Calculated properties

- PtSSe in P3m1, trigonal, ordered, space group P3m1, 25% unlike pairs: PBE+D3(BJ) length of lattice vector a 3.675 angstrom, lattice parameter c 18.97 angstrom, density 9.166 g/cm³, average nearest-neighbor distance 2.456 angstrom
- γ-TiAl in P4/mmm: PET-MAD-S 1.6 (machine-learned potential) (remark: without LO-TO splitting) maximum zone-center phonon frequency (no LO-TO splitting) 334 cm^-1
- ordered Mg0.5Cd0.5Cl2, two-dimensional structure: r2SCAN+D3(BJ) theoretical band gap 5.08 eV
- Cs2N2O3S3 in Pm, monoclinic: SCAN (remark: doubtful: it includes the strain energy of another functional's geometry) formation enthalpy -0.55 eV atom⁻¹
- Ga2InN3 in P3m1, trigonal, (0001)-plane biaxial strain: +2%: GLLB-SC hole conductivity effective mass (directional harmonic mean) 0.538 m_e
- ferroelectric LN, (0001)-plane biaxial strain: -3%: PET-MAD-S 1.6 (machine-learned potential) (remark: without LO-TO splitting) maximum zone-center phonon frequency (no LO-TO splitting) 882 cm^-1; vs experiment: unstrained LiNbO3 (R-3): highest zone-centre phonon 738 cm⁻¹ (powder, Raman scattering)
- WVN2 in Pmma: PET-OMat-S (machine-learned potential) min. optical phonon freq. at Γ (imag. as negative) -42.44 cm^-1
- wurtzite AlN in P63mc: GGA-PBE ⟨ε_∞⟩ 4.474, long-wavelength index of refraction (isotropic average) 2.115, extraordinary minus ordinary refractive index 0.052; vs experiment: electronic permittivity 4.6, refractive index 2.15 (at 413.3 nm)
- Mn2PdRu in P4/mmm, tetragonal: GGA-PBEsol net magnetization 0.00 μB per atom
- CN2V6 in P312, trigonal, cell parameters taken from Ta6CN2: vdW-DF-cx density of states within about 0.2 eV of the Fermi energy 0.758 states/eV per atom
- Au2CrO4Sc in P-3m1, trigonal: GGA-PBE electron band mass 0.85 m_e
- ordered Ga0.5Al0.5P0.75Sb0.25 in Pm, monoclinic: GGA-PBEsol electron band mass 0.25 m_e